With BEEF-vdW, we obtain for C$_{34}$H$_{44}$ (P$\bar{1}$) (at 1.5 GPa) an average electron effective mass of 3.76 m₀.

Calculations on A15 Nb$_3$Ir with r2SCAN yield a cell volume per atom of 17.0 Å³/atom. As measured, it has a volume of 16.89 Å³/atom (diffraction).

With r2SCAN, we obtain for ScCr$_5$ (C2/m) a density of states N(E) averaged over approximately E$_F$ ± 0.2 eV of 0.844 states/eV per atom, a G$_H$ of 70.93 GPa, a Young's modulus E in the Hill approximation of 189.6 GPa, a Poisson's ratio (Voigt–Reuss–Hill average) of 0.336, a polycrystalline longitudinal elastic wave velocity v$_l$ of 6.576 km s⁻¹ and a S-wave velocity of the polycrystalline material of 3.266 km s⁻¹.

With r2SCAN, we obtain for Pb$_2$SnSTe$_2$ (I4/mmm) (at 4.5 GPa) a cell volume per atom of 29.3 Å³/atom.

Calculations on NiAuCu$_2$In$_8$ (I4/mmm) with AM05 (remark: doubtful) yield a density of states N(E) averaged over approximately E$_F$ ± 0.4 eV of 0.393 states/eV per atom.

Calculations on C$_4$H$_9$NO$_4$Te (Pc) with RS-DDH yield a theoretical E$_g$^dir of 6.030 eV.

With r2SCAN+D3(BJ), we obtain for Mo$_2$Re$_2$S$_5$TeSe$_2$ (Pm) a minimum distance from Mo to its nearest neighbors of 2.384 Å and a d$_{max}$ from Mo to its first coordination shell of 2.732 Å.

With MACE-MPA-0 (machine-learned potential), we obtain for NaAuS$_2$ (C2/m) a G$_H$ of 10.76 GPa, a Young's modulus E in the Hill approximation of 28.91 GPa, a Poisson's ratio (Voigt–Reuss–Hill average) of 0.343, a polycrystalline longitudinal elastic wave velocity v$_l$ of 3.055 km s⁻¹, a S-wave velocity of the polycrystalline material of 1.494 km s⁻¹ and a Debye temperature derived from elastic moduli of 172.1 K.

Calculations on P2TeSe8 (C2/m) with HSE06+D3 yield an average distance from the Se site to its first coordination shell of 2.246 Å.

Calculations on V$_4$Rh$_4$As$_3$P (Pm) with PET-OMat-S (machine-learned potential) yield a cell volume per atom of 14.3 Å³/atom.

With r2SCAN, we obtain for Mg$_2$CuGaSe$_4$ (I$\bar{4}$) a lowest photon energy hν with α ≥ 10 μm⁻¹ of 2.450 eV, a reflectance at 589 nm of 22.23 %, a n at 589 nm of 2.774, an optical extinction coefficient at a wavelength of 589 nm of 0.155, a n at 193 nm of 2.632 and an optical extinction coefficient at a wavelength of 193 nm of 1.978.

With WC, we obtain for lithium nitride (Pm$\bar{3}$m) a G$_H$ of 24.27 GPa, a Young's modulus E in the Hill approximation of 60.76 GPa, a C$_{11}$ of 108.7 GPa, a C$_{12}$ of 6.76 GPa and a C$_{44}$ of 14.02 GPa.

Calculations on Sr$_2$Ni$_4$GeP$_3$ (Amm2) with PBEsol+DMFT yield a maximum long-time d-shell magnetic moment in the paramagnetic phase of 0.051 Bohr magnetons, a maximum instantaneous local moment of a d shell of 0.983 Bohr magnetons and a quasiparticle mass renormalization of 1.188.

With Stillinger-Weber (force field), we obtain for Cd3Hg2S5 (Imm2) (remark: without LO-TO splitting) a highest-frequency Γ mode without LO–TO splitting of 375 cm⁻¹.

With PET-OMat-S (machine-learned potential), we obtain for Sn$_3$PbTe$_4$ (Pm$\bar{3}$m) (at 6 GPa) a cell volume per atom of 29.8 Å³/atom.

Calculations on Ru7IrNi2 (P3m1) with PBEsol yield a cell volume per atom of 12.9 Å³/atom.

Calculations on Ba$_3$SrGe$_2$O$_6$ (P$\bar{3}$m1) (-2% biaxial strain in the (10-10) plane) with HSE06 yield a theoretical VBM–CBM gap of 3.18 eV.

With r2SCAN, we obtain for HfZrO4 (Pc) a theoretical VBM–CBM gap of 4.44 eV.

Calculations on Ba$_2$SiOSe$_3$ (P2$_1$/m) with HSE06 yield a theoretical E$_g$^dir of 3.427 eV.

Calculations on Cu2HgGeSe3Te (Ama2) with PBEsol yield a ΔE vs. Cm order of 7.347 meV/atom.

With r2SCAN, we obtain for Hf3Ru4Al (R-3m) a lattice constant a of 4.491 Å, a cell parameter along the c axis of 21.95 Å, a ρ of 12.56 g cm⁻³ and a mean nearest-neighbor separation of 2.691 Å.

With r2SCAN, we obtain for La2Zr2O7 (Fd-3m) a cell volume per atom of 14.4 Å³/atom. When La2Zr2O7 (Fd-3m) is measured, the volume is 14.26 Å³/atom (diffraction).

With rVV10, we obtain for C5H9NO6S (P-1) (+3% uniaxial strain along [001], other dimensions held) (remark: doubtful) a m$_h$* (harmonic average over directions) of 5.154 m₀.

With PBEsol+DMFT, we obtain for MgMnRu$_4$Ga$_2$ (P4/mmm) a theoretical VBM–CBM gap of 0.00 eV.